Band gap: theory against experiment

SmFeO3 (Pnma). Calculations give 0.00 eV with r²SCAN and 0.00 eV with PBEsol. Measurements give 2.06 eV (optical gap).

CaMoO4 (I41/a). Calculations give 3.31 eV with PBEsol, 3.30 eV with PBE, 3.35 eV with LDA, 4.86 eV with HSE06, 5.25 eV with HSE06@PBE and 3.76 eV with r²SCAN. Experiment gives 4.76 eV (single crystal, optical absorption edge), 3.87 eV (powder, optical band gap) and 4.5 eV (tetragonal scheelite, single crystal, optical absorption).

zero-dimensional perovskite Cs4PbBr6 (R-3c). Calculations give 3.91 eV with PBE, 4.77 eV with HSE06, 4.20 eV with r2SCAN+rVV10, 6.37 eV with G0W0 from HSE06, on the r2SCAN+rVV10 structure, 5.47 eV with PBE0, 3.89 eV with PW91, 4.30 eV with r²SCAN and 3.96 eV with HSE06, corrected for spin-orbit coupling. Experiment gives 3.94 eV (optical gap, single crystal, 295 K, optical absorption), 3.6 eV (optical gap, powder, 295 K, diffuse reflectance) and 3.9 eV (optical gap, Pb2+ A-band transition energy).

Nb2Se3 (P21/m). Calculations give 0.00 eV with SCAN, 0.00 eV with PBEsol, 0.00 eV with PBE, 0.00 eV with HLE17, 0.00 eV with TM, 0.00 eV with LDA, 0.00 eV with HSE06 and 0.00 eV with PBEsol+D3(BJ)-ATM. Experiment gives 0 eV (a metal, no gap).

Sn2P2Se6 (P21/c). Calculations give 1.71 eV with HSE06, 1.66 eV with mBJ, 1.14 eV with PBEsol, 1.27 eV with optB86b-vdW, 1.54 eV with r²SCAN, 2.08 eV with QSGW with the vertex, on the r2SCAN+rVV10 structure, 1.29 eV with PBE and 2.58 eV with PBE0. Measurements give 1.73 eV (single crystal).

HfOsAs (P-62m). Calculations give 0.00 eV with PBEsol, 0.00 eV with HSE06, 0.00 eV with optB88-vdW, 0.00 eV with r²SCAN and 0.00 eV with MS-B86bl. In the lab it is 0 eV (C22 (Fe2P type), a metal, no gap).

Cs2PtCl6 (Fm-3m). Calculations give 1.74 eV with LDA, 3.60 eV with HSE06, 2.02 eV with PBE, 3.44 eV with HSE06@PBE, 1.96 eV with PBEsol, 2.27 eV with TPSS, 4.49 eV with GW (G0W0 from PBE) and 2.29 eV with r²SCAN. In the lab it is 2.16 eV (optical gap, powder).

BiHg4Se2Cl5 (P21/c). Calculations give 2.56 eV with r2SCAN+rVV10, 3.06 eV with HSE06 and 3.60 eV with DD-RSH-CAM. In the lab it is 2.53 eV (powder, diffuse reflectance).